{"compound": "SrCaF4", "space_group": "R-3m", "system": "La_Ca center, 1 of 4 replaced", "method": "GGA-PBEsol", "remark": "doubtful", "total magnetic moment per cell [Bohr magnetons]": 0.234, "largest atomic spin magnetic moment [Bohr magnetons]": 0.124}
{"compound": "Al5GaPAs5", "space_group": "Pm", "method": "HSE06@PBE", "calculated band gap Eg [eV]": 2.0}
{"compound": "BiLiO3", "space_group": "R-3", "method": "GGA-PBE", "volume [Å³ per atom]": 13}
{"compound": "Hg2SSe(10-10) surface", "space_group": "P63mc", "system": "11.3 Å thick layer", "method": "PET-MAD-S 1.6 (machine-learned potential)", "surface energy per unit area [J/m²]": 0.2}
{"compound": "GeSiP2", "space_group": "Cm", "method": "MACE-MPA-0+D3(BJ) (machine-learned potential)", "G_Hill [GPa]": 26.96, "Hill-averaged Young's modulus [GPa]": 67.06}
{"compound": "Sr2HfSnO6", "space_group": "I4/m", "system": "(100) surface, 11.3 Å film", "method": "LDA", "mean nearest-neighbour (NN) spacing [Å]": 2.096, "slab thickness between the outermost nuclei [Å]": 10.51, "shortest nearest-neighbor distance [Å]": 1.913}
{"compound": "VNiF", "space_group": "R3m", "method": "PET-OMAD-S (machine-learned potential)", "C44 [GPa]": 68.87, "Voigt-Reuss-Hill Poisson ratio ν_VRH": 0.326, "polycrystalline longitudinal sound velocity [km s⁻¹]": 6.414, "transverse elastic wave velocity in the polycrystal [km s⁻¹]": 3.260, "Debye temperature from elastic wave velocities [K]": 490.8}
{"compound": "CuPt-ordered AlInP2(11-20) surface", "space_group": "R3m", "system": "8.1 Å thick layer", "method": "r²SCAN", "remark": "doubtful: it includes the strain energy of another functional's geometry", "surface energy per unit area [J/m²]": 0.8}
{"compound": "AlSb", "space_group": "F-43m", "system": "(110) surface, 13.2 Å film", "method": "MACE-MPA-0 (machine-learned potential)", "surface energy per unit area [J/m²]": 0.5}
{"compound": "FeO(1 0 1) surface", "space_group": "P42/mmc", "system": "7.4 Å thick layer", "method": "GGA-PBE", "remark": "not the ground state", "surface energy per unit area [J/m²]": 0.5}
{"compound": "GeSi3O8", "space_group": "Cmmm", "system": "Ag_Si center (site 2 of 2), 1 of 6 replaced", "method": "LDA", "remark": "doubtful: it includes the strain energy of another functional's geometry", "substitution energy [eV]": 10.6}
{"compound": "MoWS4", "space_group": "Pm", "system": "isolated sheet, thickness 1 layer", "method": "HSE06@PBE", "calculated direct gap Eg,dir [eV]": 2.355, "experimental value": "bulk MoWS4 (alloy, P63/mmc): smallest direct gap = 1.92 eV (80 K, reflectance)"}
{"compound": "HfO2(1 0 0) surface", "space_group": "P42/nmc", "system": "8.9 Å thick layer", "method": "HSE03", "calculated band gap Eg [eV]": 4.4, "experimental value": "bulk HfO2 (phase not stated): band gap = 5.65 eV (indirect)"}
{"compound": "SbSeI", "space_group": "Pnma", "system": "As substituting for Se, 1 in 8", "method": "r²SCAN+rVV10", "remark": "doubtful: it includes the strain energy of another functional's geometry", "substitution energy [eV]": 1.6}
{"compound": "Pd4Ba2P2SbAs", "space_group": "I4mm", "method": "GGA-PBEsol", "volume [Å³ per atom]": 22}
{"compound": "Mo2TiHfSi4(1 0 0) surface", "space_group": "C2/m", "system": "6.3 Å thick layer", "method": "GGA-PBEsol", "WF [eV]": 4.0}